Calculated properties

Within HSE12, CuCoEr (Imma) (remark: doubtful: it relaxed to a cell whose proportions differ from the given one's by over 8%) is found to have a density of states N(E) averaged over approximately EF ± 0.2 eV of 0.326 states/eV per atom, a spin polarisation in the vicinity of the Fermi level of 20.02 % and a highest spin magnetic moment among all atomic sites of 2.781 μ_B.

Within rSCAN, AuSrSi (Pmma) is found to have a calculated VBM–CBM gap of 0.00 eV.

RbKAgAs (P21/m) was studied in r²SCAN+rVV10, where its cell volume per atom equals 30.5 A^3/atom.

Within HSEsol, Ir₅Re (Cmmm) is found to have a Debye temperature from elastic wave velocities of 470.4 K.

Within DFT-HSE06, InAl2NP2 (Imm2) is found to have a calculated VBM–CBM gap of 1.77 eV.

MgRb₂O₂ (Ibam) was studied in SevenNet-0 (machine-learned potential), where its formation energy from the elements equals -1.66 eV per atom.

Ag2CuAsTe4 (I-4) (+2% biaxial strain in the (110) plane) was studied in DFT-r2SCAN, where its cell volume per atom equals 30.3 A^3/atom.

Within PET-OMat-S (machine-learned potential), Cd3ZnTe3S (Pmm2) (+2% uniaxial strain along [001], other dimensions held) (remark: without LO-TO splitting) is found to have a top zone-centre optical mode of 233 cm^-1.

Al₃ZnLa₂ (R3̄m) was studied in DFT-PBEsol, where its density of states N(E) averaged over approximately EF ± 0.2 eV equals 0.480 states/eV per atom, its Voigt–Reuss–Hill shear modulus equals 42.92 GPa, its aggregate Young's modulus Y (VRH) equals 107.0 GPa, its c11 equals 131.3 GPa, its c12 equals 34.92 GPa and its c13 equals 44.71 GPa.

In the lab, CsIO3 (R3m) shows a band gap of 4.2 eV (powder). cesium iodate (CsIO₃) (Pmn2₁) was studied in DFT-HSE06, where its calculated VBM–CBM gap equals 4.48 eV.

ScYCO (P6₃mc) was studied in DFT-HSE06, where its Debye temperature from elastic wave velocities equals 538.8 K.

In₃Na₂BrCl₄ (C2/m) was studied in DFT-r2SCAN, where its hole effective mass (harmonic mean over directions) equals 0.928 mₑ, its max. Γ phonon freq. (computed cell) equals 203.7 cm^-1 and its energy of mixing ΔE_mix (reference states: Na₂In₃Br₅ and Na₂In₃Cl₅, both in space group C2/m) equals -3.049 meV atom⁻¹.